When Ta₃Nb₄ intermetallic (I4/mmm) (+1.5% biaxial strain parallel to (110)) is calculated with PET-OMat-S (machine-learned potential), the E(ε) − E(0) is 1.831 meV atom⁻¹ and the average in-plane stress (tensile positive) is 1.262 GPa. We ran r2SCAN on Al5 As2 Sb3 (Imm2) (remark: without LO-TO splitting) and found that its highest-frequency Γ mode without LO–TO splitting is 352 cm⁻¹. When SrAl₂P₂ (strontium aluminum phosphide) (P6₃/mmc) (at the lattice parameters of SrAl₂As₂) is calculated with r2SCAN0, the theoretical band gap E_g is 1.54 eV. When InAlMo2O8 (P-3m1) (+1% biaxial strain in the (0001) plane) is calculated with HSE06+BSE, the ground-state direct-exciton binding energy is 1.124 eV, the energy of the lowest optically active exciton is 3.127 eV and the refractive index n at 589 nm with electron-hole interaction is 2.167. When MnZn₃O₄ (manganese zinc oxide) (P4̄3m) is calculated with r2SCAN, the magnetization M is 0.62 Bohr magnetons per atom. We ran AM05 on BaCa₄Cd intermetallic (P4/mmm) and found that its frequency of the lowest Γ-point optical mode (negative values denote imaginary frequencies) is 43.38 cm⁻¹. When Ta2Ti3C2N3 (P-6m2) is calculated with r2SCAN+D3(BJ), the magnetization M is 0.25 Bohr magnetons per atom. When Br2 Cd1 F2 Rb2 (I4/mmm) (at the lattice parameters of Rb₂CdF₂Cl₂) is calculated with B3LYP+SOC, the theoretical band gap E_g is 4.58 eV. When CuHg₂GaS₄ (copper mercury gallium sulfide) (I4̄) (at the lattice parameters of CuHg₂GaSe₄) is calculated with r2SCAN, the mean nearest-neighbor separation is 2.470 Å and the S-site bond length averaged over the 4 nearest neighbours is 2.554 Å. We ran GFN1-xTB (tight binding) on As1 B2 P1 (Pmc2₁) and found that its V/N is 12.5 Å³ per atom. When LiScNiSi (lithium scandium nickel silicide) (F4̄3m) (+2.4% biaxial strain parallel to (001), zero out-of-plane strain) is calculated with HSE06, the theoretical band gap E_g is 0.83 eV. When Ag₂Pd₃Zn intermetallic (P4/mmm) is calculated with MS-B86bl, the formation energy per atom is -0.23 eV atom⁻¹. When RuCuIr₂ intermetallic (Fm3̄m) is calculated with r2SCAN, the D(E) averaged from about 0.2 eV below to about 0.2 eV above E_F is 0.643 states/eV per atom, the average Fermi velocity is 3.237 10⁵ m/s, the degree of spin polarisation around E_F is 43.93 % and the largest single-site spin moment (m_max) is 1.804 Bohr magnetons. We ran r2SCAN on Al2 Ga2 S7 Sr2 Te1 (Cm) (-2.4% [100] uniaxial strain) (remark: without LO-TO splitting) and found that its highest-frequency Γ mode without LO–TO splitting is 467 cm⁻¹. When Cs2GeCl5I (I4mm) (-0.75% biaxial strain in the (110) plane) is calculated with HSE06, the theoretical smallest direct gap is 2.155 eV. When Br3 Cl1 Na2 Pd1 (Amm2) is calculated with PBEsol, the theoretical band gap E_g is 0.78 eV. When Br1 K1 O6 Pd1 (P312) is calculated with SevenNet-0+D3(BJ) (machine-learned potential), the B_0 is 49 GPa. We ran PBEsol on ZrTaN₂ (zirconium tantalum nitride) (P3̄m1) and found that its C13 is 159.3 GPa, its C33 is 651.4 GPa, its C44 is 187.9 GPa, its Poisson's ratio (Voigt–Reuss–Hill average) is 0.226, its longitudinal sound speed in the polycrystalline material is 7.077 km s⁻¹ and its isotropic aggregate V_S is 4.213 km s⁻¹. We ran PBEsol on SrSnSe₂ (strontium tin selenide) (Cm) (remark: without LO-TO splitting) and found that its highest-frequency Γ mode without LO–TO splitting is 167 cm⁻¹. We ran PBE0 on CsCl-type KH (Pm-3m) (+2.4% biaxial strain in the (001) plane, other dimensions held) (remark: without LO-TO splitting) and found that its highest-frequency Γ mode without LO–TO splitting is 358 cm⁻¹. When Zr₂PdIn intermetallic (P4/mmm) is calculated with LDA, the V/N is 18.8 Å³ per atom. We ran r2SCAN on SrCaNBr (R-3m) (remark: without LO-TO splitting) and found that its highest-frequency Γ mode without LO–TO splitting is 472 cm⁻¹. When TaPt2 (Immm) is calculated with HSE06, the V/N is 15.7 Å³ per atom. Experimentally, TaPt2 (Cmcm) has a volume of 15.90 Å³/atom (diffraction). We ran r2SCAN+SOC on Au1 O1 Sc1 Se1 (Cmme) and found that its theoretical smallest direct gap is 0.270 eV. When Ba1 Ca1 F1 Sb1 (P4/nmm) is calculated with SevenNet-l3i5+D3(BJ) (machine-learned potential) (remark: doubtful: it relaxed to a cell whose proportions differ from the given one's by over 8%), the frequency of the lowest Γ-point optical mode (negative values denote imaginary frequencies) is 30.31 cm⁻¹. We ran r2SCAN on Fe2CoNiPd4P4 (I-42m) and found that its D(E) averaged from about 0.4 eV below to about 0.4 eV above E_F is 0.364 states/eV per atom, its largest normal-mode wavenumber at the simulation cell's Brillouin-zone center is 456.1 cm⁻¹ and its ΔE_mix vs. P4̄m2 FeCoPd₂P₂ and P4̄m2 FeNiPd₂P₂ is -8.816 meV atom⁻¹. We ran PET-MAD-S 1.6 (machine-learned potential) on orthorhombic perovskite SrZrO₃ (Pnma) and found that its V/N is 13.9 Å³ per atom. When it is measured, the volume is 13.79 Å³/atom (diffraction). We ran PBEsol on MoSi2-type Ti2Pd (I4/mmm) and found that its intrinsic resistivity at 300 K is 14.9 μΩ·cm. When Ni₃In₂Se₂ shandite (-0.75% biaxial strain parallel to (112̄0)) is calculated with HSE06, the V/N is 17.1 Å³ per atom. We ran HSE06+BSE on K2 Mg1 S4 Si1 (I4̄2m) and found that its ground-state direct-exciton binding energy is 0.570 eV and its refractive index n at 589 nm with electron-hole interaction is 2.224. When Cd4 S1 Se4 Zn1 (Imm2) is calculated with PET-OMat-S (machine-learned potential), the formation energy per atom is -0.64 eV atom⁻¹. When C1 Li1 N1 (R3m) is calculated with LDA (remark: doubtful: it includes the strain energy of another functional's geometry), the formation energy per atom is -0.23 eV atom⁻¹. In the lab, C1 Li1 N1 (Pnma) shows a formation enthalpy of -121 kJ/mol.